First-principles data

[MACE-MPA-0 (machine-learned potential)] TiCrCN in P4/mmm (remark: not the ground state): shear modulus (Hill average) = 116.4 GPa, Young's modulus (Hill average) = 293.3 GPa, elastic constant C11 = 321.1 GPa, elastic constant C12 = 149.3 GPa, elastic constant C13 = 112.9 GPa, elastic constant C33 = 450.8 GPa
[RPBE] C14 Laves phase TiFe2, (0001)-plane biaxial strain: -2.4%, cell clamped out of plane (remark: doubtful): net moment = 0.9 μB/atom
[DFT-LDA] SnPtTe4 in No. 10, biaxial ε∥ = -2%, (010) plane: volume = 26 Å³/atom
[PET-OMat-S (machine-learned potential)] SnGeSi6 in P-42m, +0.75% uniaxial strain along [110]: volume = 23 Å³/atom
[GGA-PBEsol] Fe4Co in Fmmm, +1.5% uniaxial strain along [100]: longest distance from Co to its first shell of neighbours = 2.423 Å, mean transverse strain = -0.526 %
[GGA-PBEsol] zinc-blende SiGe in F-43m, -1.5% biaxial strain in the (001) plane (remark: without LO-TO splitting): top optical phonon = 415 cm-1; vs experiment: Si0.5Ge0.5 (diamond-type random alloy, Fd-3m): highest zone-centre phonon = 490 cm⁻¹ (film, 300 K, Raman scattering)
[DFT-LDA] MnCo2Au in No. 25: density of states within about 0.2 eV of the Fermi level = 0.938 states/eV per atom, mean Fermi velocity = 2.268 10⁵ m/s, spin polarisation near the Fermi level = -64.06 %, largest spin moment on one atom = 3.471 μB
[HSE06 hybrid DFT] Cd2SbI, atomically thin sheet (remark: doubtful): electron affinity = 3.7 eV
[GGA-PBEsol] Sc3YIn2Ga3N9 in No. 157, under uniaxial strain of -1% in the [1-100] direction: calculated band gap = 1.8 eV
[GGA-PBEsol] HgAlO2 in No. 166, pressure: 8 GPa: volume = 11 Å³/atom
[GGA-PBE] BiMn2VO7 in Cm: energy of formation = -1.8 eV/atom
[GGA-PBE] Sb3As in No. 166, biaxial ε∥ = +1.5%, (0001) plane (remark: without LO-TO splitting): top optical phonon = 171 cm-1
[MACE-MPA-0 (machine-learned potential)] TaSi in P63/mmc, at 4.5 GPa: lowest optical phonon at the zone centre (negative if imaginary) = -27.67 cm⁻¹
[GGA-PBE] Pb3Se2Te in C2/c, -0.8% biaxial strain in the (100) plane: energy relative to the unstrained cell = 0.825 meV/atom, mean in-plane stress, positive in tension = -0.511 GPa
[r2SCAN meta-GGA] NiCu2Li in No. 123 (remark: without LO-TO splitting): top optical phonon = 455 cm-1
[GGA-PBE] Zr3Nb2C5 in No. 139, pressure: 20 GPa: lattice constant a = 3.193 Å, lattice constant c = 22.49 Å, density = 7.527 g/cm³, mean distance to the nearest neighbour = 2.224 Å, shortest distance from C to its first shell of neighbours = 2.197 Å, longest distance from C to its first shell of neighbours = 2.323 Å
[PET-MAD-S 1.6+D3(BJ) (machine-learned potential)] GaAl3As3Bi in No. 160: volume = 25 Å³/atom
[r2SCAN meta-GGA] KFeF3 in P4/mmm: volume = 14 Å³/atom; vs experiment: KFeF3 (Pm-3m): volume = 13.98 Å³/atom (diffraction)
[PET-OMat-S (machine-learned potential)] ordered Ta0.6Nb0.4C in No. 12, biaxial ε∥ = +1.2%, (001) plane: energy relative to the unstrained cell = 5.788 meV/atom, mean in-plane stress, positive in tension = 6.816 GPa
[PET-OMat-S (machine-learned potential)] HfNbNi2 in No. 123, pressure: 6 GPa: lowest optical phonon at the zone centre (negative if imaginary) = 99.71 cm⁻¹
[GGA-PBEsol] PtPdGeSi in No. 6: volume = 15 Å³/atom
[PET-OMat-S (machine-learned potential)] Ru2Cu in No. 123: volume = 15 Å³/atom
[GGA-PBEsol] MgCdZnO3 in No. 156: mean electron mass = 0.20 m_e
[GGA-PBEsol] PtCoPd6 in No. 166: volume = 14 Å³/atom
[r2SCAN meta-GGA] GeGa2Se2Te2 in No. 119, lattice fixed to that of GeSc2Se2Te2: calculated band gap = 0.0 eV
[GGA-PBE] ScIrCo in No. 62: energy of formation = -0.4 eV/atom
[GGA-PBE] SnGePb12 in R3m (remark: doubtful: it includes the strain energy of another functional's geometry): energy of formation = 0.3 eV/atom
[SCAN] HfZr2TiO8 in No. 38 (remark: doubtful): mean electron mass = 2.69 m_e
[PET-OMAD-S (machine-learned potential)] BiPO4 (bismuth(III) phosphate) in No. 63, pressure: 12 GPa: volume = 12 Å³/atom; vs experiment: BiPO4 (P21/m) at ambient pressure: volume = 13.44 Å³/atom (diffraction)
[GLLB-SC] SiO2 (silicon dioxide) in No. 46, biaxial ε∥ = -0.8%, (001) plane (remark: doubtful): hole mass (harmonic mean over directions) = 4.170 m_e
[vdW-DF] MgI2 (magnesium iodide) in No. 166, biaxial ε∥ = -2.4%, (0001) plane: volume = 36 Å³/atom; vs experiment: unstrained MgI2 (P-3m1): volume = 34.18 Å³/atom (150 K, diffraction)
[GGA-PBEsol] Hf2SnGeO8 in No. 10: hole mass (harmonic mean over directions) = 1.735 m_e, shear modulus (Hill average) = 103.8 GPa, Young's modulus (Hill average) = 268.5 GPa, Poisson's ratio (Hill average) = 0.293, longitudinal speed of sound in a polycrystal = 6.638 km/s